DFT results

tetragonal ordered Sc₀.₅In₀.₅N [P4̄m2], neutral vacant scandium site, 32-atom host supercell by HSE06 -> theoretical widest gap near the Fermi level 0.890 eV, theoretical gap between filled and empty levels 0.890 eV, net spin moment of the cell 3 μB, largest spin moment on one atom 0.610 μB
orthorhombic Cs₅Nb₂S₄Br₉ [Immm], neutral hydrogen at an interstitial site, 40-atom host supercell by r²SCAN -> theoretical widest gap near the Fermi level 1.254 eV, theoretical gap between filled and empty levels 0.532 eV
tetragonal Ga₄NPAs₂ [P4̄m2], neutral native nitrogen interstitial, 32-atom host supercell by GW (G0W0 from r²SCAN) -> theoretical widest gap near the Fermi level 0.733 eV, theoretical gap between filled and empty levels 0.733 eV
KCuS [Pnma] by HSE06 -> theoretical widest gap near the Fermi level 3.083 eV, theoretical gap between filled and empty levels 3.083 eV
chalcopyrite copper indium telluride, cobalt replacing copper, substitution level 1/8 by HSE06 (remark: doubtful) -> theoretical widest gap near the Fermi level 0.349 eV, net spin moment of the cell 2 μB; vs experimental value: undoped CuInTe2 (chalcopyrite, I-42d): band gap = 0.95 eV (298 K)
monoclinic HfS₃ (hafnium trisulfide) [P2₁/m], magnesium replacing hafnium, doped with 25% magnesium by DSH (remark: doubtful: the cells may be in different spin or electronic states, so their differences needn't come from the stated change) -> theoretical widest gap near the Fermi level 2.546 eV, theoretical gap between filled and empty levels 2.546 eV; vs experimental value: undoped HfS3 (monoclinic P2_1/m, P21/m): band gap = 2.45 eV (single crystal, UV-VIS absorption)
cubic Fr₂CoF₆ [Fm3̄m], cesium replacing francium, doped with 25% cesium by r²SCAN -> theoretical widest gap near the Fermi level 1.715 eV, theoretical gap between filled and empty levels 0.976 eV
monoclinic CsGaSe₂ [C2], neutral vacant cesium site, 32-atom host supercell by HSE06 -> theoretical widest gap near the Fermi level 3.232 eV, theoretical gap between filled and empty levels 0.000 eV, net spin moment of the cell 1 μB, largest spin moment on one atom 0.117 μB
cinnabar (mercury sulfide), hafnium replacing mercury, substitution level 1/12 by DSH -> theoretical widest gap near the Fermi level 0.374 eV, theoretical gap between filled and empty levels 0.259 eV; vs experimental value: undoped HgS (P3121): band gap = 2.0 eV (red form)
monoclinic Tl₃In₂I₅ [C2/m], zinc replacing indium, substitution level 1/6 by PBEsol -> theoretical widest gap near the Fermi level 1.024 eV, theoretical gap between filled and empty levels 0.000 eV
Rb2VF4 [I4/mmm], neutral F vacancy (next to 2 V), 28-atom cell by DD-PBE0 -> theoretical widest gap near the Fermi level 3.449 eV, theoretical gap between filled and empty levels 3.449 eV, net spin moment of the cell 1 μB, largest spin moment on one atom 2.532 μB
Zn4P6N12Se [I-43m], neutral Se-on-P antisite, 46-atom cell by LDA -> theoretical widest gap near the Fermi level 2.387 eV, theoretical gap between filled and empty levels 0.365 eV
tetragonal SnGe₂As₄ [P4̄2m], gallium replacing tin, substitution level 1/4 by HSE06 -> theoretical widest gap near the Fermi level 0.458 eV, theoretical gap between filled and empty levels 0.000 eV
monoclinic SrZrO₃ (SZO) [C2/m], neutral vacant zirconium site, 40-atom host supercell by MS-B86bl -> theoretical widest gap near the Fermi level 3.134 eV, theoretical gap between filled and empty levels 0.042 eV
rhombohedral IrAlF₆ [R3̄] by B1WC -> theoretical widest gap near the Fermi level 4.005 eV, theoretical gap between filled and empty levels 4.005 eV
Ga3AlN4 [Fmm2] by DD-RSH-CAM -> theoretical widest gap near the Fermi level 4.229 eV, theoretical gap between filled and empty levels 4.229 eV; vs experimental value: Al0.25Ga0.75N (alloy, amorphous): optical gap = 4.1 eV (film, from transmission cutoff near 300 nm, UV-visible transmission)
CdZnTe2 [R3m] by r²SCAN -> theoretical widest gap near the Fermi level 1.220 eV, theoretical gap between filled and empty levels 1.220 eV
cubic Sc₂Mn₂O₇ [Fd3̄m] by HSE06 -> theoretical widest gap near the Fermi level 3.016 eV, theoretical gap between filled and empty levels 3.016 eV, largest spin moment on one atom 2.771 μB
HfSn2GeO8 [Immm], neutral Ge-on-Sn antisite, 24-atom cell by HSE06 -> theoretical widest gap near the Fermi level 3.023 eV, theoretical gap between filled and empty levels 3.023 eV
tetragonal BaSr₂Sc₂O₆ [I4/mmm], calcium replacing strontium, substitution level 1/6 by r²SCAN -> theoretical widest gap near the Fermi level 2.367 eV, theoretical gap between filled and empty levels 2.367 eV
triclinic CuN₃C₃H₄Cl [P1̄] by r²SCAN0 -> theoretical widest gap near the Fermi level 4.730 eV, theoretical gap between filled and empty levels 4.730 eV
rhombohedral ordered SnS₀.₅Se₀.₅ [R3m], neutral vacant selenium site, 28-atom host supercell by HSE06 -> theoretical widest gap near the Fermi level 0.520 eV, theoretical gap between filled and empty levels 0.520 eV
trigonal Al₂WO₆ [P3̄1m] by LAK -> theoretical widest gap near the Fermi level 2.735 eV, theoretical gap between filled and empty levels 2.735 eV
cubic SnS₂ (tin disulfide) [Fd3̄m], copper replacing tin, doped with 6.25% copper by PBEsol (remark: doubtful) -> theoretical widest gap near the Fermi level 0.290 eV; vs experimental value: undoped SnS2 (2H, P-3m1): band gap = 2.2 eV (indirect)
monoclinic K₂ZnTe₂ [C2/c], neutral vacant tellurium site, 30-atom host supercell by optB88-vdW -> theoretical widest gap near the Fermi level 1.452 eV, theoretical gap between filled and empty levels 1.452 eV; vs experimental value: undoped K2ZnTe2 (Ibam): band gap = 3.0 eV (powder, optical)
orthorhombic Ca₂SnO₄ (calcium orthostannate) [Pbam], tantalum replacing tin, substitution level 1/4 by PBEsol -> theoretical widest gap near the Fermi level 2.543 eV, theoretical gap between filled and empty levels 0.000 eV; vs experimental value: undoped Ca2SnO4 (Pbam): band gap = 5.05 eV
monoclinic In₃Al₄As₄Sb₃ [Cm], magnesium replacing aluminum (site 4 of 4), substitution level 1/12 by HSE06 -> theoretical widest gap near the Fermi level 0.322 eV, theoretical gap between filled and empty levels 0.000 eV
Ga2AlN3 [Pm], neutral N vacancy (site 4 of 6), 48-atom cell by r²SCAN+D3(BJ) -> theoretical widest gap near the Fermi level 2.199 eV, theoretical gap between filled and empty levels 0.335 eV; vs experimental value: Ga2AlN3 (alloy, P63mc): band gap = 4.09 eV (film, photoluminescence peak)
orthorhombic vanadium(V) oxide [Pmmn], antimony replacing vanadium, substitution level 1/8 by HSE06 -> theoretical widest gap near the Fermi level 2.792 eV, theoretical gap between filled and empty levels 2.792 eV; vs experimental value: undoped V2O5 (Pmmn): band gap = 2.24 eV (single crystal)
trigonal Hf₂Sn₃S₁₀ [P3̄m1] by HSE06+D3(BJ) -> theoretical widest gap near the Fermi level 1.968 eV, theoretical gap between filled and empty levels 1.968 eV
PdSnSe₄, ultrathin sheet by HISS -> theoretical widest gap near the Fermi level 1.413 eV, theoretical gap between filled and empty levels 1.413 eV
monoclinic MgMn₂Cl₆ [C2/m] by r²SCANh (remark: not the ground state) -> theoretical widest gap near the Fermi level 4.250 eV, theoretical gap between filled and empty levels 4.250 eV, largest spin moment on one atom 4.603 μB